Calculated properties

r²SCAN gives RuCuAl₂ in P4/mmm an atomic volume of 13.1 Å^3/atom.
Stillinger-Weber (force field) predicts that Cd₄Zn₄S₇Se in P3m1 has an atomic volume of 22.6 Å^3/atom.
MACE-MPA-0 (machine-learned potential) predicts that Ge₃Si₃N₈ in R3 (remark: without LO-TO splitting) has a highest Γ-point phonon frequency of 877 cm-1.
SevenNet-0 (machine-learned potential) gives ZrSn₃C₄ in P4̄3m (+1% uniaxial deformation along [001]) an atomic volume of 16.5 Å^3/atom.
EAM (force field) gives Co₃Pt₂Pd in P4/mmm a modulus of rigidity (Hill average) of 66.06 GPa, a Young's modulus E in the Hill approximation of 180.0 GPa, a C11 of 326.6 GPa, a C12 of 145.5 GPa, a C13 of 194.4 GPa and a C33 of 247.3 GPa.
PBE+D3(BJ) predicts that 3C-SiC in F4̄3m (-1.5% uniaxial deformation along [001]) has an atomic volume of 10.3 Å^3/atom. Experimentally, unstrained SiC (F-43m) has a volume of 10.35 Å³/atom (diffraction).
WC predicts that BaCd₂P₂ in P3̄m1 (+1% biaxial strain parallel to (112̄0), zero out-of-plane strain) has a hole conductivity effective mass (directional harmonic mean) of 0.115 m_0.
GGA-PBE predicts that SrZrO₃ in Cm has a mass density of 4.880 g/cm³, a mean nearest-neighbour distance of 2.124 angstrom, a unit-cell edge length a of 14.19 angstrom, a b of 3.567 angstrom, a lattice parameter c of 9.347 angstrom and an angle β between the conventional lattice vectors a and c of 101.8 °. Experimentally, SrZrO3 (Pnma) has a density of 5.48 g/cm³.
PET-OMAD-S (machine-learned potential) predicts that Ba₃SrSi₈ in Cmmm (-1.6% (001) biaxial strain) has an atomic volume of 23.8 Å^3/atom.
r²SCAN predicts that Cu₂NiZr₂F₁₄ in C2/m has a total magnetic moment per atom of 0.10 μB per atom.
DFT-LDA predicts that PbZrO3 in P4mm has an atomic volume of 14.1 Å^3/atom. In the lab, PbZrO3 (Pbam) shows a volume of 14.27 Å³/atom (100 K, diffraction).
PET-OMat-S (machine-learned potential) predicts that TiMo₃N₄ in P6̄m2 (-0.75% (0001) biaxial strain) has an energy difference ΔE with respect to the unstrained lattice of 2.344 meV/atom and a mean in-plane normal stress in the tension-positive convention of -5.106 GPa.